## GaAlTe₂ (space group P6̄m2, hexagonal)
HSE06 results
calculated minimum direct band gap: 1.88 eV
calculated band gap in the presence of spin-orbit coupling: 1.36 eV

## BaGa₂GeS₆ (space group P1, triclinic)
HSE06 results
calculated minimum direct band gap: 3.53 eV
calculated band gap in the presence of spin-orbit coupling: 3.48 eV
measured: BaGa2GeS6 (trigonal, R3): band gap 3.26 eV

## HfZr₃O₈ (space group P1̄, triclinic)
HSE06 results
calculated minimum direct band gap: 5.34 eV

## Ca₃NCl₃ (space group P2₁/m, monoclinic)
HSE06 results
calculated minimum direct band gap: 3.76 eV

## Ag₂IF·H₂O (space group P2₁, monoclinic)
HSE06 results
calculated minimum direct band gap: 2.26 eV

## Cu₃VTe₃Se (space group R3m, rhombohedral)
HSE06 results
calculated minimum direct band gap: 1.52 eV
theoretical density: 5.68 g/cm^3
energy above the convex hull of competing phases: 51 meV/atom

## rock salt CdO
HSE06 results
calculated minimum direct band gap: 2.27 eV
calculated band gap in the presence of spin-orbit coupling: 0.88 eV
measured: smallest direct gap 2.2 eV, optical gap 2.1 eV (mostly optical data, may exceed electronic gap)

## In₂TeS₂ (space group I4₁md, tetragonal)
HSEsol results
calculated minimum direct band gap: 2.51 eV
theoretical density: 4.50 g/cm^3
energy above the convex hull of competing phases: 22 meV/atom

## Zn2GeTe4 (space group I-4)
HSE06+D3 results
calculated minimum direct band gap: 1.25 eV
calculated band gap in the presence of spin-orbit coupling: 0.58 eV
theoretical density: 5.97 g/cm^3
energy above the convex hull of competing phases: 22 meV/atom

## Co₂Te₃O₈ (space group C2/c, monoclinic)
HSE06 results
calculated minimum direct band gap: 3.72 eV

## CaHgO2 (space group R-3m)
HSEsol results
calculated minimum direct band gap: 4.15 eV
theoretical density: 6.73 g/cm^3
energy above the convex hull of competing phases: -112 meV/atom

## CaTiGeO₅ (space group C2/c, monoclinic)
HSE06 results
calculated minimum direct band gap: 4.60 eV
calculated band gap in the presence of spin-orbit coupling: 4.52 eV
theoretical density: 4.12 g/cm^3
energy above the convex hull of competing phases: -21 meV/atom

## chalcopyrite ZnGeAs2 (space group I-42d)
HSE06 results
calculated minimum direct band gap: 1.03 eV
calculated band gap in the presence of spin-orbit coupling: 0.94 eV
measured: band gap 1.15 eV (chalcopyrite, 300 K), band gap 1.15 eV (chalcopyrite, at Γ)

## HfGeO₄ (space group I4₁/amd, tetragonal)
HSE06 results
calculated minimum direct band gap: 6.29 eV
theoretical density: 7.51 g/cm^3
energy above the convex hull of competing phases: 10 meV/atom

## FeMo₇(P₂O₇)₈ (space group P1̄, triclinic)
r2SCAN+U results
calculated minimum direct band gap: 1.09 eV

## LiY(SeO₄)₂ (space group I4̄, tetragonal)
PBE0 results
calculated minimum direct band gap: 6.67 eV
theoretical density: 4.56 g/cm^3

## Cu₂BeGeSe₄ (space group I4̄2m, tetragonal)
HSE06 results
calculated minimum direct band gap: 0.88 eV
calculated band gap in the presence of spin-orbit coupling: 0.75 eV
theoretical density: 5.33 g/cm^3
energy above the convex hull of competing phases: 24 meV/atom

## Cu₂ZnSiSe₃S (space group Cm, monoclinic)
HSE06+D3 results
calculated minimum direct band gap: 1.96 eV
calculated band gap in the presence of spin-orbit coupling: 1.93 eV
theoretical density: 5.15 g/cm^3
energy above the convex hull of competing phases: 10 meV/atom

## CaTi2SnO6 (space group Pmn21)
HSE06 results
calculated minimum direct band gap: 2.07 eV

## β-GaO(OH)
HSE06 results
calculated minimum direct band gap: 5.30 eV
measured: GaO(OH) (α, orthorhombic, Pnma): optical gap 5.27 eV (direct allowed, sol-gel film on quartz annealed at 300 C, UV-VIS absorption)

## BaSeF6 (space group R-3m)
HSE06 results
calculated minimum direct band gap: 5.57 eV
calculated band gap in the presence of spin-orbit coupling: 5.37 eV

## LTA-type zeolite SiO₂
HSE06 results
calculated minimum direct band gap: 7.37 eV
measured: SiO2 (P42/mnm): optical gap 8.75 eV (single crystal, 290 K, optical absorption threshold)

## CaBi₂Se₄ (space group R3̄m, rhombohedral)
HSE06 results
calculated minimum direct band gap: 1.81 eV
theoretical density: 6.04 g/cm^3
energy above the convex hull of competing phases: 16 meV/atom

## KBaPO₄ (space group Pnma, orthorhombic)
HSE06 results
calculated minimum direct band gap: 6.91 eV
calculated band gap in the presence of spin-orbit coupling: 6.91 eV

## Ag₂PbGeS₄ (space group Ama2, orthorhombic)
HSE06 results
calculated minimum direct band gap: 2.58 eV
calculated band gap in the presence of spin-orbit coupling: 2.06 eV
theoretical density: 5.53 g/cm^3
energy above the convex hull of competing phases: -4 meV/atom
measured: band gap 1.68 eV (orthorhombic), band gap 1.82 eV (absorption onset)

## Cd₃ZnS₄ (space group P4̄3m, cubic)
HSE06 results
calculated minimum direct band gap: 2.31 eV
calculated band gap in the presence of spin-orbit coupling: 2.28 eV
theoretical density: 4.59 g/cm^3
energy above the convex hull of competing phases: 13 meV/atom

## MgHg2ZnTe4 (space group I-42m)
HSE06 results
calculated minimum direct band gap: 1.21 eV

## zinc blende SiC
HSE06 results
calculated minimum direct band gap: 5.73 eV
measured: smallest direct gap 6.0 eV (3C, 298 K)

## BaLaCuTe3 (space group Pnma)
HSE06 results
calculated minimum direct band gap: 1.37 eV

## Ag₂MgGeTe₄ (space group I4̄2m, tetragonal)
HSE06 results
calculated minimum direct band gap: 0.82 eV
theoretical density: 5.32 g/cm^3
energy above the convex hull of competing phases: 8 meV/atom

## Sb₂Se₂S (space group Pnma, orthorhombic)
HSE06 results
calculated minimum direct band gap: 1.49 eV
measured: Sb2Se2S (alloy, Pnma): band gap 1.25 eV (nanostructure, optical absorption)

## Bi(SO₄)F₃ (space group P2₁2₁2₁, orthorhombic)
HSE06+D3 results
calculated minimum direct band gap: 2.73 eV
theoretical density: 4.63 g/cm^3
energy above the convex hull of competing phases: 270 meV/atom